First-principles data

According to LDA, rock-salt CdTe (space group Fm-3m) has a density of states within about 0.2 eV of the Fermi level of 0.508 states/eV per atom and a mean Fermi velocity of 5.713 10⁵ m/s.

According to BEEF-vdW, the gold silicide Au6Si (space group P4/mmm, No. 123) (remark: without LO-TO splitting) has a top optical phonon of 244 cm⁻¹.

According to GGA-PBEsol, Cu2GeS3 (space group Imm2) (at 10 GPa) has a volume of 16.5 Å³ per atom.

At the MACE-MPA-0 (machine-learned potential) level, Fe5MnPd4 (space group Cmmm) shows a bulk modulus of 148 GPa.

According to GGA-PBEsol, ScSiIO6 (space group P312, No. 149) has an onset of strong absorption (10 per μm) of 2.059 eV, a reflectance at 589 nm of 35.49 %, a refractive index at 193 nm of 1.466, an extinction coefficient at 193 nm of 1.559 and a lowest optical phonon at the zone centre (negative if imaginary) of -140.4 cm⁻¹.

At the SCAN+rVV10 level, BaNbP2 (space group R-3m) shows a volume of 22.3 Å³ per atom.

According to LAK, Ge3Bi2Te6 (space group R3m, No. 160) (at a pressure of 0.5 GPa) (remark: doubtful: the average over energy may be far from the value at the Fermi level itself, and can even change the other way) has a density of states within about 0.4 eV of the Fermi level of 0.268 states/eV per atom.

At the PET-OMat-S (machine-learned potential) level, Ba2Zn7Al (space group P-4m2) shows an energy of formation of -0.20 eV per atom.

According to GGA-PBEsol, the yttrium iron copper oxide YFe4Cu3O12 (space group Im-3, No. 204) (tetrahedral spin order) has a mean distance to the nearest neighbour of 1.918 Å.

According to PET-OMAD-S (machine-learned potential), Ag7Mg (space group Fmmm) has a shear modulus (Hill average) of 38.84 GPa, a Young's modulus (Hill average) of 103.2 GPa, a Poisson's ratio (Hill average) of 0.329, a longitudinal speed of sound in a polycrystal of 3.972 km/s, a transverse speed of sound in a polycrystal of 2.006 km/s and an elastic Debye temperature of 261.7 K.

At the r²SCAN level, intermetallic Ti3Cu5 (space group P4/mmm, No. 123) shows a net moment of 0.19 μB per atom.

Experimentally, C18H4F4N4S4 (P-1) at ambient pressure has a volume of 12.15 Å³/atom (93 K, diffraction). At the CHGNet 0.3.0+D3(BJ) (machine-learned potential) level, C18H4F4N4S4 (space group P-1) (at 1 GPa) (remark: doubtful: it relaxed to a cell whose proportions differ from the given one's by over 8%) shows a volume of 10.8 Å³ per atom.

According to GGA-PBEsol, NaLiRaSnSe4 (space group I-4, No. 82) (under biaxial strain of -2.4% in the (001) plane, other dimensions fixed) has an onset of strong absorption (10 per μm) of 2.514 eV, a reflectance at 589 nm of 26.32 %, a refractive index at 589 nm of 3.107, an extinction coefficient at 589 nm of 0.035, a refractive index at 193 nm of 1.850 and an extinction coefficient at 193 nm of 2.023.

At the r²SCAN level, TiSnPt2S8 (space group C2/m) (+1.6% uniaxial strain along [001]) shows a lattice constant a of 11.86 Å, a lattice constant b of 7.135 Å, a lattice constant c of 7.285 Å, a density of 5.295 g/cm³, a mean distance to the nearest neighbour of 2.417 Å and a shortest distance from Pt to its first shell of neighbours of 2.390 Å.

At the AM05 level, ScSbS (space group P4/nmm) (+3% uniaxial strain along [001]) shows a density of states within about 0.2 eV of the Fermi level of 0.127 states/eV per atom.

According to SevenNet-0 (machine-learned potential), Y5Si2O12 (space group C2/m, No. 12) (remark: without LO-TO splitting) has a top optical phonon of 688 cm⁻¹.

According to GGA-PBEsol, the sodium scandium bismuth oxide NaSc2BiO6 (space group R3, No. 146) has a volume of 12.7 Å³ per atom.

According to MS2, MnAg2Sn (space group Fm-3m) (on the lattice of MnPd2Sn) has a net moment of 1.04 μB per atom.

According to HSE, the calcium hafnium platinum oxide Ca4HfPtO8 (space group P2/m, No. 10) (under biaxial strain of -3% in the (010) plane) has a calculated band gap of 2.77 eV.

According to EAM (force field), TiNiCo6 (space group P4/mmm) (P4/mmm order with 33% unlike pairs) has an energy relative to the Fm-3m order of -9.690 meV/atom.

According to r²SCAN, intermetallic Hf3Mn2Ag (space group P4/mmm, No. 123) (at a pressure of 5 GPa) has a change in volume of -3.142 %.

At the RPA@PBEsol level, the titanium nickel boride Ti2Ni6B (space group Fm-3m, No. 225) (remark: doubtful: it includes the strain energy of another functional's geometry) shows an energy of formation of -0.28 eV per atom.

Measurements on unstrained LuTaO4 (P2/c) find a volume of 11.92 Å³/atom (diffraction). At the PET-OMat-S (machine-learned potential) level, M-type LuTaO4 (space group C2/c) (+1% biaxial strain in the (001) plane) shows a volume of 12.1 Å³ per atom.

According to SCAN, C12H12Br12 (space group P-1, No. 2) has a calculated smallest direct gap of 3.429 eV.